DFT results

V2Ni2Ga2Ge7 [Imm2], (010) surface, no spin by r²SCAN → γ_surf 1.24 J/m2
MgBe3B2N2 [R3m] by r²SCAN → formation energy -0.78 eV/atom
Hf3Sr4O10 [I4/mmm] by r2SCAN+rVV10 → formation energy -3.62 eV/atom
BeMgTe2 [Pna21], temperature: 300 by Boltzmann equation in PET-MAD, on a structure that the potential relaxed and DFT didn't → wave-like tunneling fraction of κL at 300 K from the Boltzmann transport equation with a machine learning potential 0.54 %, fractional four-phonon scattering rate Γ4/Γ_tot of heat-carrying phonons at 300 K from the Boltzmann transport equation (BTE) using an ML interatomic potential 12.1 %, thermal-conductivity-weighted median phonon mean free path at 300 K from the BTE with a machine-learning interatomic potential 117.4 nm, 300 K lattice thermal conductivity (LTC) along a from the Peierls–Boltzmann equation using a machine-learned potential 13.94 W m-1 K-1, phononic thermal conductivity κph parallel to the crystallographic b axis at 300 K from the BTE with a machine learning potential (MLP) 14.06 W m-1 K-1, κph ∥ c (300 K, BTE, ML potential) 14.94 W m-1 K-1
Ni10Si3O16 [R-3m], compare: mixture by BEEF-vdW against the same mixture relaxed again → BEEF-vdW energy relative to the mixture of competing phases 24 meV/atom
(10-17) Pt6Co7 surface [R-3m] by r²SCAN → workfunction 4.92 eV
SnAu2ZnS4 [C2/m] by r²SCAN → formation energy -0.41 eV/atom
Au7Ru6Ge2Si3 [P4/mmm] by r²SCAN → density 13.84 g/cc, E_coh 4.86 eV/atom, N(EF) 0.364 per eV per atom
(112) Al6TaHf surface [P4/mmm] by r²SCAN → workfunction 4.13 eV
Ag2AuTaS4 [Pmn21] by HSE → theoretical electronic band gap 1.72 eV
NbTi2B6 [P6/mmm] by r²SCAN → density 5.34 g/cc, energy relative to competing phases -5 meV/atom, E_coh 6.89 eV/atom, N(EF) 0.22 per eV per atom
B5CN4 [C2/m] by r²SCAN → average volume per atom 9.2 Å³/atom
AuAgSiTe3 [Cc], temperature: 300 by Boltzmann equation in PET-MAD, on a structure that the potential relaxed and DFT didn't → wave-like tunneling fraction of κL at 300 K from the Boltzmann transport equation with a machine learning potential 24.21 %, fractional four-phonon scattering rate Γ4/Γ_tot of heat-carrying phonons at 300 K from the Boltzmann transport equation (BTE) using an ML interatomic potential 24.0 %, thermal-conductivity-weighted median phonon mean free path at 300 K from the BTE with a machine-learning interatomic potential 13.0 nm, 300 K lattice thermal conductivity (LTC) along a from the Peierls–Boltzmann equation using a machine-learned potential 0.34 W m-1 K-1, phononic thermal conductivity κph parallel to the crystallographic b axis at 300 K from the BTE with a machine learning potential (MLP) 0.40 W m-1 K-1, κph ∥ c (300 K, BTE, ML potential) 0.56 W m-1 K-1
TiGeO4 [Cmmm] by r²SCAN (remark: without LO-TO splitting) → highest phonon wavenumber at q = 0 (without LO–TO splitting) 826 cm^-1
TiCuTlS3 [Cmcm] by r²SCAN → density 5.69 g/cc, energy relative to competing phases 12 meV/atom, E_coh 4.23 eV/atom
GeSe [C2/m] by optB86b-vdW → theoretical electronic band gap 0.22 eV; vs experiment: GeSe (Pnma): band gap 1.0 eV (single crystal, optical absorption)
AlY3Te4Se2 [Cmc21], temperature: 900, bands: hse06, carriers: holes, doping: 19 by strained cells' levels (r2SCAN, without spin-orbit coupling) → valence-band deformation potential 3.4 eV
dolomite-type CaSnB2O6, temperature: 300 by r²SCAN → κL along the highest-κ direction at 300 K (r2SCAN, BTE) 13.04 W m-1 K-1, isotropic average of the lattice thermal conductivity tensor at 300 K without isotopic disorder (phonon Boltzmann equation, r2SCAN meta-GGA) 11.47 W m-1 K-1, τ_4ph⁻¹/τ_tot⁻¹ for heat-carrying modes (r2SCAN-BTE, T = 300 K) 4.3 %, r2SCAN BTE mean free path Λ50 at 50% thermal conductivity accumulation at 300 K 52.9 nm, lattice thermal conductivity κa at 300 K from r2SCAN BTE calculations 13.04 W m-1 K-1, BTE-calculated b-direction phonon thermal conductivity κph at 300 K in r2SCAN 13.04 W m-1 K-1
ordered Ga0.5Al0.5Sb0.8As0.2 [P2] by r2SCAN, on the structure from r2SCANh → high-frequency dielectric constant calculated with r2SCAN 11.90
NaHfS2 [P63/mmc] by rev-vdW-DF2 → formation energy -1.53 eV/atom
Bi2Mg [R-3m] by r2SCAN+rVV10 → density 8.02 g/cc, energy relative to competing phases 77 meV/atom, E_coh 2.38 eV/atom, N(EF) 0.34 per eV per atom
Mg2Ge3O8 [P63mc] by HSE → theoretical electronic band gap 4.79 eV
4H-ZnS [P63mc] by HSE → theoretical direct gap Eg^dir 3.32 eV, density 4.05 g/cc, energy relative to competing phases -603 meV/atom; vs experiment: band gap 3.85 eV (4H); ZnS (phase not stated): density 4.1 g/cm³ (Ag-activated, small amount)
In2Pt2O7 [Fd-3m] by HSE → theoretical direct gap Eg^dir 3.83 eV, density 9.87 g/cc, energy relative to competing phases -106 meV/atom
Hf6Te2S [P-31m] by a learned potential, on a structure that the potential relaxed and DFT didn't → volume after relaxation with a machine-learning interatomic potential instead of DFT 22.18 Å³/atom, energy of formation ΔEf from a machine-learned interatomic potential at the geometry optimized with that potential rather than DFT -0.634 eV/atom, ΔE_MLIP vs. competing phases (MLIP-relaxed, not DFT-relaxed) 181 meV/atom
In2Sc4O9 [P-3c1] by DD-r2SCANH with spin-orbit coupling → theoretical electronic band gap 6.38 eV
Tc2Re3Mo3Zr4 [Pm] by r²SCAN → density 11.05 g/cc, energy relative to competing phases 20 meV/atom, E_coh 6.48 eV/atom, N(EF) 0.92 per eV per atom
ReMn2B [Cmcm], (011) surface by r²SCAN → workfunction 4.69 eV
D8₈ Mn5Si3 by r²SCAN → theoretical electronic band gap 0.00 eV; vs experiment: band gap 0 eV (metallic, no gap)
CuAu-ordered CuAlSe2 [P-4m2] by r2SCAN+rVV10 → magnetic moment per atom 0.00 Bohr magnetons per atom
CdSe [Pa-3], wavelength: 630, thickness: 500, diameter: 5, bias: 0, gap: HSE06, bands: semilocal by HSE06, with r2SCAN's spin-orbit correction → theoretical absorber energy bandgap (Eg) in the photodiode 0.76 eV
MnIr2Si [I4/mmm] by r²SCAN → density 14.48 g/cc, energy relative to competing phases 81 meV/atom, N(EF) 0.28 per eV per atom